First-principles data

Q: What does hybrid DFT (HSE06) give for K$_5$BaTaP$_4$ (Cc)?
A: The volume is 32.5 Å³ per atom.

Task: estimate the r2SCAN+rVV10 result for ScInTe$_3$ (R$\bar{3}$m).
Answer: volume 33.6 Å³ per atom

Task: estimate the r2SCAN+rVV10 result for antimony trisulfide (P2$_1$/c).
Answer: volume 26.1 Å³ per atom
In experiments on Sb2S3 (Pnma), the volume is 24.41 Å³/atom (diffraction).

Q: What does r2SCAN+rVV10 give for Li$_2$BaSnS$_4$ (I$\bar{4}$2m)?
A: The volume is 23.6 Å³ per atom.

Q: What does hybrid DFT (HSE06) give for Sr$_7$YBi$_{16}$O$_{48}$ (P$\bar{3}$1m)?
A: The volume is 15.7 Å³ per atom.

Task: estimate the DFT (r2SCAN) result for UNiZn (P$\bar{6}$2m).
Answer: volume 16.9 Å³ per atom

Task: estimate the DFT (r2SCAN) result for GdNiZn (Pnma).
Answer: volume 17.8 Å³ per atom

Q: What does HSEsol give for CuCd8In15Br32 (Cm)?
A: The volume is 32.2 Å³ per atom.

Q: What does r2SCAN+rVV10 give for K2PbTe2 (P21/c)?
A: The volume is 39.8 Å³ per atom.

Task: estimate the DFT (r2SCAN) result for Nb$_4$GeC$_3$ (P6$_3$/mmc).
Answer: volume 12.8 Å³ per atom

Task: estimate the DFT (r2SCAN) result for Ca$_2$CdAs$_2$ (Cm).
Answer: volume 25.0 Å³ per atom
Experimentally, it has a volume of 25.00 Å³/atom (296 K, diffraction).

Q: What does hybrid DFT (HSE06) give for lithium hexafluorostannate (P4$_2$/mnm)?
A: The volume is 11.5 Å³ per atom.

Q: What does hybrid DFT (HSE06) give for Ta$_4$Nb$_7$O$_{24}$(PO$_4$)F$_4$ (Cmm2)?
A: The volume is 12.1 Å³ per atom.

Task: estimate the r2SCAN+rVV10 result for zirconium tetrachloride (Pca2$_1$).
Answer: volume 27.1 Å³ per atom
In experiments on ZrCl4 (P2/c), the volume is 27.82 Å³/atom (diffraction).

Task: estimate the DFT (r2SCAN) result for NbRhSi (Pnma).
Answer: volume 14.6 Å³ per atom
As measured, NbRhSi (Pnma) has a volume of 14.48 Å³/atom (diffraction).

Q: What does DFT (r2SCAN) give for Mn$_3$Fe$_8$Si$_5$ (Pm$\bar{3}$m)?
A: The volume is 10.6 Å³ per atom.

Task: estimate the DFT (r2SCAN) result for Ca$_2$IrSi (P2$_1$/m).
Answer: volume 24.2 Å³ per atom

Task: estimate the r2SCAN+U result for Li5Mn2Fe3O10 (C2/c).
Answer: volume 9.0 Å³ per atom

Q: What does r2SCAN+rVV10 give for KCrZrS4 (P2/m)?
A: The volume is 23.6 Å³ per atom.

Q: What does r2SCAN+rVV10 give for Li$_2$Ni$_3$Sb$_2$ (R3m)?
A: The volume is 14.4 Å³ per atom.

Task: estimate the r2SCAN+rVV10 result for Zr$_3$ZnN (Cmcm).
Answer: volume 17.0 Å³ per atom

Task: estimate the r2SCAN+rVV10 result for Ho$_5$CoSb$_2$ (Pnma).
Answer: volume 25.3 Å³ per atom

Q: What does DFT (r2SCAN) give for Sc$_3$MgCu$_4$ (R$\bar{3}$m)?
A: The volume is 16.5 Å³ per atom.

Task: estimate the DFT (r2SCAN) result for ZrCu$_2$Zn (Fm$\bar{3}$m).
Answer: volume 14.6 Å³ per atom
In the lab, it shows a volume of 14.75 Å³/atom (diffraction).